First-principles data

formula  space group  functional  remark  net spin moment [Bohr magnetons per atom]  observed
SnLi2Se2  P-3m1  HSEsol  -  0.00  -
LuPd2Ge  Pnma  DFT (r2SCAN)  -  0.00  -
LiCaMgSiN3  C2/m  DFT (r2SCAN)  -  0.00  -
CsClO4  P4/nmm  DFT (r2SCAN)  -  0.00  -
Be3H4ClF  P1  hybrid DFT (HSE06)  -  0.00  -
Fe2VB2  Pmm2  DFT (r2SCAN)  the magnetic order is undecided  0.00  -
AuCuCs2F8  Immm  DFT (r2SCAN)  -  0.00  -
Ca2LaMn2O7  I4mm  r2SCAN+U  the magnetic order is undecided  0.58  -
nickel thioindate  P-3m1  DFT (r2SCAN)  -  0.00  -
Na5Fe4O9  P-3m1  r2SCAN+U  the magnetic order is undecided  0.60  -
NdCsTe2  R-3m  r2SCAN+rVV10  4f moments left out  0.00  -
MnO2  Pbca  DFT (r2SCAN)  -  0.00  -
tetragonal bismuthyl bromide  P4/nmm  vdW-DF-cx  -  0.00  -
BeYNaF6  P2_1/m  DFT (r2SCAN)  -  0.00  -
Co2Ba2O5  Pmma  r2SCAN+U  -  0.00  -
Ni2La2LiN3  Immm  DFT (r2SCAN)  -  0.00  -
Sc4MgTl2S8  P2/m  r2SCAN+rVV10  -  0.00  -
Mn2LiN2  R-3m  DFT (r2SCAN)  -  1.02  -
NiCu2Zn  I-4m2  DFT (r2SCAN)  -  0.00  -
Fe2P-type barium dichloride  -  r2SCAN+rVV10  -  0.00  -
K2RuTaO6  Fm-3m  hybrid DFT (HSE06)  -  0.00  -
BiAgF9  P1  DFT (r2SCAN)  -  0.00  -
LiMnCl3  C2/m  r2SCAN+U  -  0.00  -
Mn4VS8  F-43m  DFT (r2SCAN)  -  1.31  -
Be8Ni2LiB  R3m  DFT (r2SCAN)  -  0.00  -
AgCaI3  C2/m  r2SCAN+rVV10  -  0.00  -
lithium cobalt(II) phosphate  Imma  r2SCAN+U  -  0.00  LiCoPO4 (olivine, orthorhombic, Pnma): saturation moment per atom = 0.5143 μB (along b, pulsed-field magnetization)
Ti3Li5O8  F222  r2SCAN+U  -  0.00  -
pyrochroite (Mn(OH)2)  P-3m1  DFT (PBE)  -  0.00  -
La9Ni  Cmcm  DFT (PBE)  -  0.00  -
Cs2GaBi  C2/c  DFT (PBE)  -  0.00  -
Ac2MnNiO6  Fm-3m  r2SCAN+U  -  0.50  -